Simulation summary

Calculations on a neutral Si-on-Ge antisite in GeSi2O6 (C2) (36-atom cell) with HSE06@PBE yield a calculated largest spacing between adjacent energy levels near the Fermi level of 6.848 eV and a calculated gap between the highest occupied and lowest unoccupied levels of 6.848 eV.
Calculations on a neutral O vacancy in O1-NiO2 (P-3m1) (27-atom cell) with HSE03 yield a calculated largest spacing between adjacent energy levels near the Fermi level of 0.902 eV and a calculated gap between the highest occupied and lowest unoccupied levels of 0.902 eV.
Calculations on indium at the germanium position in alpha-quartz germania (P3$_{2}$21) (with 16.7% indium) with PBE+D3(BJ) yield a calculated largest spacing between adjacent energy levels near the Fermi level of 2.545 eV and a calculated gap between the highest occupied and lowest unoccupied levels of 0.000 eV. Measurements on undoped GeO2 (hexagonal, quartz type, P3121) find a band gap of 6.6 eV.
Calculations on the neutral sulfur vacancy (site 4 of 5) in Zn$_{6}$S$_{5}$Se (P1) (24-atom host supercell) with PBE yield a calculated largest spacing between adjacent energy levels near the Fermi level of 1.487 eV and a calculated gap between the highest occupied and lowest unoccupied levels of 1.487 eV.
With HSE06, we obtain for MoWSe$_{4}$ (P$\bar{6}$m2) a calculated largest spacing between adjacent energy levels near the Fermi level of 1.279 eV and a calculated gap between the highest occupied and lowest unoccupied levels of 1.279 eV. Experimentally, Mo0.5W0.5Se2 (monolayer, P63/mmc) has an optical gap of 1.63 eV (monolayer, 12 K, photoluminescence).
Calculations on a neutral aluminum-on-indium antisite defect (site 3 of 3) in AlIn$_{5}$P$_{6}$ (P$\bar{4}$m2) (24-atom host supercell) with HSE06 yield a calculated largest spacing between adjacent energy levels near the Fermi level of 1.644 eV and a calculated gap between the highest occupied and lowest unoccupied levels of 1.644 eV.
With revTPSS, we obtain for monoclinic zirconium dioxide a calculated largest spacing between adjacent energy levels near the Fermi level of 3.708 eV and a calculated gap between the highest occupied and lowest unoccupied levels of 3.708 eV. In the lab, ZrO2 (P21/c) shows a band gap of 5.3 eV.
Calculations on Mg$_{9}$Te$_{8}$S (Cm) (small pair separation) with PBEsol+D3 yield a calculated largest spacing between adjacent energy levels near the Fermi level of 2.283 eV and a calculated gap between the highest occupied and lowest unoccupied levels of 2.283 eV.
Calculations on lead at the bismuth position (site 1 of 3) in a sheet of Bi$_{3}$SbTe$_{6}$ (1 in every 6 substituted) with PBEsol+D3(BJ) (remark: doubtful: the moment doesn't fit the electron count, so bands are partly filled on this k-mesh) yield a calculated largest spacing between adjacent energy levels near the Fermi level of 0.685 eV and a calculated gap between the highest occupied and lowest unoccupied levels of 0.000 eV.
With LDA, we obtain for selenium at the sulfur position in rock-salt magnesium sulphide (Fm$\bar{3}$m) (1 in every 16 substituted) a calculated largest spacing between adjacent energy levels near the Fermi level of 2.572 eV and a calculated gap between the highest occupied and lowest unoccupied levels of 2.572 eV.
With PBE0@PBE, we obtain for GeSiO$_{4}$ (Cmmm) a calculated largest spacing between adjacent energy levels near the Fermi level of 5.405 eV and a calculated gap between the highest occupied and lowest unoccupied levels of 5.405 eV.
Calculations on the neutral oxygen vacancy (3-fold site) in lanthanum yttrium oxide (P3m1) (30-atom host supercell) with PBEsol yield a calculated largest spacing between adjacent energy levels near the Fermi level of 2.954 eV and a calculated gap between the highest occupied and lowest unoccupied levels of 0.984 eV.
With HSE06@PBE, we obtain for In3AlGa2N6 (P31m) a calculated largest spacing between adjacent energy levels near the Fermi level of 1.756 eV and a calculated gap between the highest occupied and lowest unoccupied levels of 1.756 eV.
With PBE, we obtain for a neutral cadmium-on-tellurium antisite defect (next to 1 Cd and 3 Hg) in HgCdTe$_{2}$ (P3m1) (36-atom host supercell) a calculated largest spacing between adjacent energy levels near the Fermi level of 0.425 eV and a calculated gap between the highest occupied and lowest unoccupied levels of 0.000 eV.
Calculations on a neutral O interstitial in Mg2SnSiO6 (R3) (40-atom cell) with HSE06@PBE yield a calculated largest spacing between adjacent energy levels near the Fermi level of 4.846 eV and a calculated gap between the highest occupied and lowest unoccupied levels of 4.846 eV.
Calculations on Bi substituting for Si in SiO2 (P6322) (1 in 12) with HSE06@PBE yield a calculated largest spacing between adjacent energy levels near the Fermi level of 4.658 eV, a calculated gap between the highest occupied and lowest unoccupied levels of 1.423 eV, a total spin moment m$_{s}$ of the cell of 1 μB and a maximum site-projected spin moment of 0.142 μB. As measured, undoped SiO2 (amorphous) has a band gap of 8.9 eV (approximate).
Calculations on Zn$_{6}$CdMgO$_{8}$ (Cm) with HSE06 yield a calculated largest spacing between adjacent energy levels near the Fermi level of 2.516 eV and a calculated gap between the highest occupied and lowest unoccupied levels of 2.516 eV.
With HSE06@PBE, we obtain for the neutral oxygen vacancy (next to 1 Si) in hafnium orthosilicate (Cmmm) (24-atom host supercell) a calculated largest spacing between adjacent energy levels near the Fermi level of 2.468 eV and a calculated gap between the highest occupied and lowest unoccupied levels of 1.692 eV. Experimentally, undoped HfSiO4 (amorphous) has a band gap of 6.0 eV.
Calculations on a neutral B vacancy in GaB2As3 (Cm) (30-atom cell) with PBE yield a calculated largest spacing between adjacent energy levels near the Fermi level of 0.363 eV and a calculated gap between the highest occupied and lowest unoccupied levels of 0.000 eV.
With r2SCAN, we obtain for TiSiN2O (Cc) a calculated largest spacing between adjacent energy levels near the Fermi level of 2.838 eV and a calculated gap between the highest occupied and lowest unoccupied levels of 2.838 eV.
Calculations on an atomically thin sheet of BiSbSeTe$_{2}$ with LDA yield a calculated largest spacing between adjacent energy levels near the Fermi level of 0.710 eV and a calculated gap between the highest occupied and lowest unoccupied levels of 0.710 eV.
Calculations on a neutral Se vacancy (site 4 of 4) in MgZnSSe (P3m1) (48-atom cell) with AM05 yield a calculated largest spacing between adjacent energy levels near the Fermi level of 1.648 eV and a calculated gap between the highest occupied and lowest unoccupied levels of 1.648 eV.
With r2SCAN0, we obtain for vanadium at the zinc position in ZnCd$_{2}$SeTe$_{2}$ (Imm2) (1 in every 5 substituted) (remark: doubtful) a calculated largest spacing between adjacent energy levels near the Fermi level of 2.205 eV.
With PBE+D3, we obtain for a neutral Si interstitial in Ga2SiO5 (Pnma) (32-atom cell) a calculated largest spacing between adjacent energy levels near the Fermi level of 0.921 eV and a calculated gap between the highest occupied and lowest unoccupied levels of 0.854 eV.
Calculations on Ge$_{7}$Si$_{3}$ (Imm2) with GFN1-xTB (tight binding) yield a calculated largest spacing between adjacent energy levels near the Fermi level of 0.228 eV and a calculated gap between the highest occupied and lowest unoccupied levels of 0.228 eV.
With revTPSS, we obtain for Cu substituting for Cd (site 2 of 2) in CdZn2S3 (P3m1) (1 in 6) a calculated largest spacing between adjacent energy levels near the Fermi level of 1.540 eV and a calculated gap between the highest occupied and lowest unoccupied levels of 0.000 eV.
With PBE, we obtain for a neutral Nb vacancy in ilmenite-type NaNbO3 (R-3) (40-atom cell) a calculated largest spacing between adjacent energy levels near the Fermi level of 2.752 eV and a calculated gap between the highest occupied and lowest unoccupied levels of 0.075 eV. In experiments on undoped NaNbO3 (Pbcm), the band gap is 3.48 eV.
With PBEsol, we obtain for the neutral aluminum vacancy in AlGa$_{3}$O$_{6}$ (Cm) (40-atom host supercell) a calculated largest spacing between adjacent energy levels near the Fermi level of 2.447 eV and a calculated gap between the highest occupied and lowest unoccupied levels of 0.052 eV. In experiments on Al0.5Ga1.5O3 (alloy, monoclinic beta, C2/m), the band gap is 5.15 eV (film, XPS energy loss onset).
With HSE06@PBE, we obtain for AlTaO4 (I41md) a calculated largest spacing between adjacent energy levels near the Fermi level of 4.569 eV and a calculated gap between the highest occupied and lowest unoccupied levels of 4.569 eV.
Calculations on the neutral antimony vacancy (5-fold site) in BiSbS$_{3}$ (Cm) (30-atom host supercell) with PBE+D3(BJ) (remark: doubtful: the moment doesn't fit the electron count, so bands are partly filled on this k-mesh) yield a calculated largest spacing between adjacent energy levels near the Fermi level of 0.807 eV and a calculated gap between the highest occupied and lowest unoccupied levels of 0.000 eV.
Calculations on MoWS$_{2}$Se$_{2}$ (Pm) with GFN1-xTB (tight binding) yield a calculated largest spacing between adjacent energy levels near the Fermi level of 1.260 eV and a calculated gap between the highest occupied and lowest unoccupied levels of 1.260 eV. As measured, MoWS2Se2 (alloy, P63/mmc) has an optical gap of 1.74 eV (nanostructure, UV-Vis absorbance).
Calculations on Al$_{4}$PAs$_{2}$Sb (Pmm2) with PBEsol+D3 yield a calculated largest spacing between adjacent energy levels near the Fermi level of 0.606 eV and a calculated gap between the highest occupied and lowest unoccupied levels of 0.606 eV.